rock-salt YN (Fm-3m), +2% strain applied along the [001] axis / DFT-HSE06 / density 5.808 g/cm³ / mean distance to the nearest neighbour 2.431 Å / shortest distance from Y to its first shell of neighbours 2.431 Å / longest distance from Y to its first shell of neighbours 2.490 Å / mean transverse strain -0.406 %; vs observed: unstrained YN (cubic, Fm-3m): density 5.9 g/cm³ (theoretical (fully dense) density)
W<sub>4</sub>Hf<sub>5</sub> (P-3m1) / PET-OMat-S (machine-learned potential) / elastic constant C44 34.21 GPa / Poisson's ratio (Hill average) 0.367 / longitudinal speed of sound in a polycrystal 3.588 km/s / transverse speed of sound in a polycrystal 1.642 km/s / elastic Debye temperature 205.9 K
Zr<sub>2</sub>N<sub>2</sub>Te (Immm) / SOGGA11 / longitudinal speed of sound in a polycrystal 5.379 km/s / transverse speed of sound in a polycrystal 2.655 km/s / elastic Debye temperature 330.2 K
cubic Zr<sub>3</sub>N<sub>4</sub> / DFT-r2SCAN / theoretical smallest direct gap 1.006 eV; vs observed: band gap 1.6 eV (cubic Th3P4 type, direct; spectroscopy combined with theory, soft X-ray spectroscopy)
perovskite-type Rh<sub>3</sub>YB / DFT-HSE06 / theoretical band gap 0.00 eV; vs observed: band gap 0 eV (a metal, no gap)
Bi<sub>2</sub>SiN<sub>2</sub>O<sub>2</sub> (P-3m1), cell parameters taken from Bi<sub>2</sub>CN<sub>2</sub>O<sub>2</sub> / DFT-PBEsol / mean electron effective mass 0.56 m_e
HgCsAs<sub>3</sub>O<sub>6</sub> (R3) / PBEsol+D3(BJ) / theoretical smallest direct gap 1.887 eV
PbGaMg<sub>4</sub> (Imma) / DFT-r2SCAN / formation energy -0.14 eV/atom
CuIrRuNb (Pmmm), +1.2% (001) biaxial strain / DFT-r2SCAN / longest distance from Nb to its first shell of neighbours 2.801 Å / strain normal to the (001) plane -1.261 %
Sn<sub>3</sub>In<sub>2</sub>Pd<sub>3</sub> (R-3m) / DFT (LDA) / volume 19.4 Å³/atom
NiCuCo<sub>2</sub>Mo<sub>4</sub> (Pmm2) / DFT-HSE06 / theoretical band gap 0.00 eV
CuCo<sub>3</sub>TiTa (R3m), +1.6% strain applied along the [0001] axis / DFT-r2SCAN / lattice constant a 4.741 Å / lattice constant c 11.51 Å / density 10.43 g/cm³ / mean distance to the nearest neighbour 2.483 Å / shortest distance from Co to its first shell of neighbours 2.353 Å / longest distance from Co to its first shell of neighbours 2.375 Å
Cu2ScIn5P4S4 (I-42m) / DFT-r2SCAN / mean electron effective mass 0.21 m_e
SnSi<sub>4</sub>O<sub>9</sub> (C2), at 3 gigapascals / GW (G₀W₀@r2SCAN) / theoretical smallest direct gap 5.450 eV
Ag<sub>3</sub>PSe<sub>4</sub> (Pmn2<sub>1</sub>), -1.5% (001) biaxial strain / DFT-r2SCAN / hole mass (harmonic mean over directions) 0.984 m_e / energy relative to the unstrained cell 2.759 meV/atom / mean in-plane stress, positive in tension -1.171 GPa
Ni<sub>9</sub>Co<sub>2</sub>Fe (P4/mmm), at 8 gigapascals / DFT-PBEsol / net magnetic moment 0.94 μB/atom
C<sub>5</sub>H<sub>10</sub>N<sub>2</sub>O<sub>5</sub> (C2/c), at 1 gigapascals / HSE06+D3(BJ) / theoretical band gap 6.34 eV
CdErCsSe<sub>3</sub> (Cmcm) / DFT-PBEsol / net magnetic moment 0.49 μB/atom
CuCoNiW (F-43m) / MACE-MPA-0 (machine-learned potential) / volume 12.4 Å³/atom
C<sub>14</sub>H<sub>24</sub>N<sub>2</sub>NiO<sub>15</sub>P<sub>4</sub> (C2/c), at 2 gigapascals / DD-r2SCANH / largest spin moment on one atom 1.798 μB
Pb4GeS2Se3 (R-3m), -0.5% biaxial strain in the (11-20) plane / DFT-r2SCAN / volume 26.7 Å³/atom
PbCoLu (P6<sub>3</sub>/mmc) / PET-OMat-S (machine-learned potential) / lowest optical phonon at the zone centre (negative if imaginary) -48.24 cm⁻¹
MoTa<sub>2</sub>Si<sub>2</sub>C<sub>5</sub> (P3m1) / DFT-HSE06 / theoretical band gap 0.00 eV
Ni<sub>2</sub>PtCoSi<sub>4</sub> (Pm), -2% strain applied along the [100] axis / DFT-r2SCAN / longest distance from Co to its first shell of neighbours 2.802 Å / mean transverse strain 0.631 %
USbTe (I4/mmm) / PET-OMat-S (machine-learned potential) / volume 28.2 Å³/atom; vs observed: USbTe (P4/nmm): volume 28.15 Å³/atom (diffraction)
ordered Ba<sub>0.5</sub>Sr<sub>0.5</sub>Ga (C2) / PET-MAD-S 1.6 (machine-learned potential) / formation energy -0.48 eV/atom
MgHg2WN4 (I-42m) / PET-MAD-S 1.6 (machine-learned potential) / lowest optical phonon at the zone centre (negative if imaginary) 49.52 cm⁻¹
HgPb<sub>4</sub>Te<sub>5</sub> (I4/mmm) / PET-MAD-S 1.6 (machine-learned potential) / volume 34.0 Å³/atom
Ga<sub>7</sub>P<sub>2</sub>As<sub>3</sub>Sb<sub>2</sub> (Cm) / DFT-r2SCAN / volume 23.6 Å³/atom
In<sub>2</sub>CuAgS<sub>4</sub> (P1) / DFT (LDA) (remark: doubtful: it includes the strain energy of another functional's geometry) / energy relative to the I-42m order 30.16 meV/atom
WSe<sub>2</sub> (P-6m2), at 4 gigapascals / DD-r2SCANH / theoretical band gap 1.64 eV; vs observed: WSe2 (P-6m2): optical gap 1.66 eV (film, 1 layer, 300 K, micro-photoluminescence)
ordered Al<sub>0.5</sub>In<sub>0.5</sub>SiS<sub>3</sub> (P312) / HSE03 / theoretical smallest direct gap 2.933 eV